Simulation summary

Q: What does SevenNet-l3i5+D3(BJ) (machine-learned potential) give for MoSSe (space group Cm)?
A: The volume is 19 Å³ per atom.

Q: What does PET-OMat-S (machine-learned potential) give for ZrWO₅ (space group Pmm2)?
A: The volume is 14 Å³ per atom.

Q: What does PET-MAD-S 1.6 (machine-learned potential) give for lithium zinc nitride (space group P-43m)?
A: The volume is 10 Å³ per atom.
In experiments on LiZnN (F-43m), the volume is 9.67 Å³/atom (diffraction).

Task: estimate the PET-OMAD-S (machine-learned potential) result for CaCdMg₁₀ (space group P6/mmm).
Answer: volume 25 Å³ per atom

Task: estimate the MACE-MPA-0 (machine-learned potential) result for FeMnB₂ (space group I-4m2).
Answer: volume 8 Å³ per atom

Q: What does DFT-PBEsol give for ordered SnZr₀.₅Ti₀.₅O₃ (space group P4/mmm)?
A: The volume is 13 Å³ per atom.

Task: estimate the PET-MAD-S 1.6 (machine-learned potential) result for ordered W₀.₂₅Mo₀.₇₅N (space group P-6m2).
Answer: volume 10 Å³ per atom

Q: What does GFN1-xTB (tight binding) give for Al3InP4 (space group P-43m) (-0.5% biaxial strain in the (001) plane)?
A: The volume is 23 Å³ per atom.

Task: estimate the PW91 result for yttrium dialuminide (space group Fd-3m) ((001) in-plane biaxial strain of +0.5%).
Answer: volume 20 Å³ per atom

Q: What does CHGNet 0.3.0 (machine-learned potential) give for ZrTi₃NbN₅ (space group I4mm) ((001) in-plane biaxial strain of +2.4%)?
A: The volume is 11 Å³ per atom.

Q: What does PET-OMat-S (machine-learned potential) give for Mn (space group Fmmm) (at 15 GPa)?
A: The volume is 10 Å³ per atom.
In experiments on Mn (I-43m) at ambient pressure, the volume is 12.21 Å³/atom (298 K, diffraction).

Q: What does rev-vdW-DF2 give for AlBN₂ (space group Amm2) (under 2 GPa pressure)?
A: The volume is 10 Å³ per atom.

Task: estimate the DFT-PBEsol result for NaLiBa6N2 (space group P-6m2) (+3% biaxial strain in the (0001) plane).
Answer: volume 43 Å³ per atom

Q: What does DFT-PBEsol give for paraelectric LN (space group R-3c) ((0001) in-plane biaxial strain of -1.5%)?
A: The volume is 10 Å³ per atom.
In the lab, unstrained LiNbO3 (R-3c) shows a volume of 10.29 Å³/atom (diffraction).

Task: estimate the rSCAN result for InC (space group Fm-3m).
Answer: volume 14 Å³ per atom

Q: What does DFT-PBEsol give for BaSrRu2O6 (space group Amm2)?
A: The volume is 13 Å³ per atom.

Q: What does PBE+U give for LiZnFeF₆ (space group P-31c)?
A: The volume is 11 Å³ per atom.

Task: estimate the PET-OMat-S (machine-learned potential) result for Pt₄Pd₂GeSi₂ (space group Immm) (uniaxial [010] strain of +1.5%).
Answer: volume 16 Å³ per atom

Q: What does DFT-PBE give for Cd3HgO4 (space group C2/m)?
A: The volume is 14 Å³ per atom.

Q: What does DFT-PBEsol give for dihafnium sulfide (space group P6₃/mmc) ((0001) in-plane biaxial strain of -1.6%)?
A: The volume is 18 Å³ per atom.

Q: What does MACE-MPA-0 (machine-learned potential) give for AgFeF₄ (space group Cmmm) (uniaxial [100] strain of -1.5%)?
A: The volume is 15 Å³ per atom.

Task: estimate the PBE+D3 result for cubic silver(I) oxide (space group Pn-3m).
Answer: volume 19 Å³ per atom
When Ag2O (Pn-3m) is measured, the volume is 17.50 Å³/atom (diffraction).

Task: estimate the DFT-PBE result for ordered Mg₀.₅Zn₀.₅O (space group Pm) ((010) in-plane biaxial strain of +1%).
Answer: volume 12 Å³ per atom

Q: What does PBE+D3(BJ) give for ordered W₀.₇₅Mo₀.₂₅S₀.₅Se₁.₅ (space group Pm) (uniaxial [010] strain of -1.5%)?
A: The volume is 19 Å³ per atom.